First-principles data

Formula	Symmetry	Case	observed	Functional	Remark	Result
VSb$_{4}$S$_{8}$	I$\bar{4}$m2	-	-	r2SCAN	the magnetic order is undecided	maximum on-site magnetic moment 0.92 μ_B; saturation magnetization 0.03 T; abs(P(E$_{F}$)) 100 %; lowest energy among non-FM spin configurations, referenced to FM 2 meV per magnetic atom
Al$_{12}$CuLi$_{8}$Na$_{3}$O$_{24}$	R$\bar{3}$m	-	-	HSE06	-	total magnetic moment per atom 0.00 μB/atom
nickel copper antimonide NiCuSb$_{2}$	P$\bar{3}$m1	-	-	r2SCAN	-	formation enthalpy -0.13 eV atom⁻¹
yttrium palladium selenide Y$_{2}$PdSe	Cmcm	(010) face	-	r2SCAN	-	surface energy 0.53 J/m^2
TlZn$_{6}$NaGe$_{8}$As$_{16}$	P1	-	-	r2SCAN	-	bulk elastic modulus 63 GPa
Mg$_{3}$BN$_{3}$	P4/mmm	-	-	HSE06	-	calculated E$_{gap}$ 1.26 eV
rubidium yttrium telluride RbY$_{7}$Te$_{20}$	Cm	-	-	r²SCAN+rVV10	-	formation enthalpy -1.15 eV atom⁻¹
BaCo2B2	I4/mmm	-	-	r2SCAN	-	bulk elastic modulus 106 GPa
cobalt ruthenium aluminum silicide CoRuAlSi	P4mm	-	-	r2SCAN	the magnetic order is undecided	total magnetic moment per atom 0.12 μB/atom
NdSrON	P4/nmm	-	-	r2SCAN	-	bulk elastic modulus 92 GPa
intermetallic Ti$_{2}$NbAl	I4/mmm	-	-	r2SCAN	-	mass per unit volume 5.31 g/cm³; E$_{hull}$ (compound itself excluded from the hull) 71 meV atom⁻¹; cohesive energy (E$_{coh}$) 5.08 eV atom⁻¹; DOS(E$_{F}$) 0.93 per eV per atom
intermetallic Fe$_{2}$Co$_{3}$Ga	P$\bar{3}$m1	-	-	r2SCAN	-	maximum on-site magnetic moment 3.00 μ_B; saturation magnetization 1.70 T; abs(P(E$_{F}$)) 65 %; lowest energy among non-FM spin configurations, referenced to FM 116 meV per magnetic atom
Al$_{8}$ZnPd$_{4}$Ni$_{6}$Hf	I$\bar{4}$	-	-	r2SCAN	-	volume 13.2 Å^3/atom
AuIn	Fm-3m	(100) surface	-	r2SCAN	-	surface energy 0.43 J/m^2
magnesium aluminum oxide Mg$_{3}$Al$_{4}$O$_{9}$	P$\bar{1}$	-	-	HSE06	-	formation enthalpy -3.04 eV atom⁻¹
scandium ruthenium carbide Sc$_{3}$RuC$_{4}$	Immm	(101) face	-	PBEsol	-	surface energy 2.18 J/m^2
cadmium selenide CdSe	Fm$\bar{3}$m	(100) face	-	r2SCAN	-	surface energy 0.27 J/m^2
NiPS$_{3}$	C2/m	(001) face	NiPS3 (C2/m): ionisation energy 6.2 eV (UV photoelectron spectroscopy)	HSE06, as a correction to r²SCAN+rVV10	-	HSE06-calculated ionization energy (IE) 6.78 eV; depth of the HSE06 conduction band edge below the vacuum level at the most stable surface 3.84 eV
Mn3Nb8O16	P-1	-	-	r2SCAN	-	maximum on-site magnetic moment 4.03 μ_B; saturation magnetization 0.00 T; lowest energy among non-FM spin configurations, referenced to FM -23 meV per magnetic atom
tantalum selenide Ta$_{3}$Se	P4/nmm	-	-	r²SCAN+rVV10	-	mass per unit volume 13.80 g/cm³; E$_{hull}$ (compound itself excluded from the hull) -7 meV atom⁻¹; cohesive energy (E$_{coh}$) 7.34 eV atom⁻¹; DOS(E$_{F}$) 0.61 per eV per atom
scandium zirconium carbide Sc$_{2}$Zr$_{6}$C$_{7}$	Fm$\bar{3}$m	-	-	r2SCAN	-	modulus of elasticity in shear 129 GPa; modulus of elasticity 317 GPa
Si$_{39}$C$_{41}$	Pm	(001) face	-	r2SCAN	may be polar	surface energy 3.69 J/m^2
nickel tin boride Ni$_{20}$Sn$_{3}$B$_{6}$	Fm$\bar{3}$m	interstitial N (N$_{\mathrm{i}}$)	-	r2SCAN	-	interstitial nitrogen binding energy -1.84 eV; relaxation volume of one N interstitial 11.3 Å³; N-induced change in net cell magnetic moment (one atom added) 0.00 μ_B
Hf$_{5}$In$_{12}$Sc$_{13}$CsSe$_{36}$	P2/m	-	-	r²SCAN+rVV10	-	total magnetic moment per atom 0.00 μB/atom
BaCa3La6Sc4Mg6Ge10H6	P4mm	-	-	r2SCAN	-	modulus of elasticity in shear 40 GPa; modulus of elasticity 97 GPa
cesium barium titanium oxide Cs$_{8}$BaTi$_{2}$O$_{9}$	P$\bar{1}$	-	-	r2SCAN	-	formation enthalpy -2.22 eV atom⁻¹
Mg$_{2}$K$_{2}$Se$_{2}$S	I$\bar{4}$m2	-	-	HSE06	-	calculated E$_{gap}$ 2.83 eV
platinum boride Pt$_{2}$B	P$\bar{3}$m1	-	-	r2SCAN	-	modulus of elasticity in shear 54 GPa; modulus of elasticity 149 GPa
nickel molybdenum oxide Ni$_{2}$Mo$_{3}$O$_{12}$	C2/c	-	-	r²SCAN+U	-	maximum on-site magnetic moment 1.02 μ_B; saturation magnetization 0.00 T; lowest energy among non-FM spin configurations, referenced to FM -2 meV per magnetic atom
aluminum tantalum nitride AlTaN$_{2}$	P6$_{3}$/mmc	-	-	r²SCANh	-	calculated E$_{g}$^dir 2.20 eV; calculated fundamental gap including spin–orbit effects 1.68 eV; mass per unit volume 10.47 g/cm³; E$_{hull}$ (compound itself excluded from the hull) 107 meV atom⁻¹
AlZnSiN$_{3}$	I$\bar{4}$2d	-	-	r²SCAN+rVV10	-	formation enthalpy -1.22 eV atom⁻¹
silver copper niobium telluride Ag$_{2}$CuNbTe$_{4}$	P$\bar{4}$2m	-	-	r2SCAN	-	bulk elastic modulus 24 GPa